Computed values

When NiC2N2S2 (C2/m, no. 12) is calculated with DFT (LDA), the largest spin moment on one atom is 1.050 μB. As measured, it has an ordered moment of 1.75 μB (for Ni, at 1.5 K, by neutron diffraction, on a powder).
When Sb substituting for Se (site 1 of 6) in a sheet of WMo4S4Se6 (1 in 12) is calculated with DFT (LDA) (remark: doubtful), the net spin moment of the cell is 0.376 μB and the largest spin moment on one atom is 0.071 μB.
When Co5Si (P4/mmm, no. 123) is calculated with DFT (r2SCAN), the formation energy is -0.1 eV/atom.
We ran MS0 on Be3ZnO4 (I-42m) and found that its calculated band gap is 5.1 eV.
We ran r2SCAN+rVV10 on neutral V_Cl in antarcticite (CaH12O6Cl2) (42-atom cell, from the pure elements) (remark: doubtful: it includes the strain energy of another functional's geometry) and found that its formation energy is 4.7 eV.
When CoCu2Al4 (C2/m, no. 12) is calculated with EAM (force field) (remark: doubtful: it relaxed to a cell whose proportions differ from the given one's by over 8%), the bulk modulus is 99 GPa.
We ran rVV10 on Se_I in ZrVI6 (P-31m, no. 162) (1 in 18) (remark: not the ground state) and found that its substitution energy is 0.8 eV.
We ran DFT-PBEsol on Sr3In4Ge2 (C2/m) (remark: without LO-TO splitting) and found that its highest zone-center phonon frequency is 175 cm-1.